First-principles data

With HSE06@PBE, we obtain for a sheet of SnBiSbTe4 (+2% uniaxial strain in its plane, at right angles to a shortest lattice vector) a calculated lowest direct bandgap of 1.067 eV.

Experimentally, Ba0.5Sr0.5TiO3 (alloy, Pm-3m) has a smallest direct gap of 3.96 eV (film, optical transmittance). With PBEsol0, we obtain for ordered Ba0.5Sr0.5TiO3 [P4/mmm] a calculated lowest direct bandgap of 3.895 eV.

With HSE06@PBE, we obtain for ordered In0.5Al0.5YN2 [P-4m2] (ε_[100] = +1%, uniaxial) a calculated lowest direct bandgap of 1.805 eV.

With r²SCAN, we obtain for Ca6PSbCl6 [P4/mmm] (on the lattice of Ca6PAsCl6) a calculated lowest direct bandgap of 1.967 eV.

Calculations on ordered Sn0.2Si0.8 [R3m] ((0001) biaxial strain, ε = +1.5%) with r²SCAN yield a calculated lowest direct bandgap of 0.414 eV.

With r2SCANh, we obtain for SrTeO3 [P21/m] (in the BaTeO3 lattice) a calculated lowest direct bandgap of 3.503 eV.

Experiment gives BN (hexagonal (h-BN), P63/mmc) a smallest direct gap of 6.4 eV (film, 300 K, photocurrent spectroscopy). With GW (G0W0@PBE), we obtain for hexagonal BN a calculated lowest direct bandgap of 5.142 eV.

Calculations on a sheet of CdPSe3 (+4% in-plane biaxial strain) with WC yield a calculated lowest direct bandgap of 1.359 eV.

Calculations on a sheet of HfZr2S6 with LDA yield a calculated lowest direct bandgap of 1.112 eV.

With HSE06, we obtain for HfTiO4 [Pc] a calculated lowest direct bandgap of 4.500 eV.

With PBEsol, we obtain for BaAl2TiO6 [R32] a calculated lowest direct bandgap of 1.684 eV.

Experimentally, SbSI (Pnma) has a smallest direct gap of 1.88 eV (paraelectric, along c, 298 K, E parallel to c, absorption edge). With r2SCAN+rVV10, we obtain for SbSI [Pnma] a calculated lowest direct bandgap of 1.919 eV.

Measurements on unstrained NaTaO3 (Pnma) find a band gap of 3.91 eV. With HSE06@PBE, we obtain for orthorhombic NaTaO3 [Pnma] (+2% uniaxial strain along [001], other dimensions held) a calculated lowest direct bandgap of 4.279 eV.

Measurements on unstrained CsMgCl3 (P63/mmc) find a band gap of 8.5 eV. With LDA, we obtain for hexagonal perovskite CsMgCl3 (ε_[0001] = +0.75%, uniaxial) a calculated lowest direct bandgap of 5.023 eV.

With PBE, we obtain for InScO3 [P3m1] a calculated lowest direct bandgap of 1.242 eV.

Calculations on Cd5ZnS6 [P3m1] ((0001) biaxial strain, ε = +1%) with PBE yield a calculated lowest direct bandgap of 1.074 eV.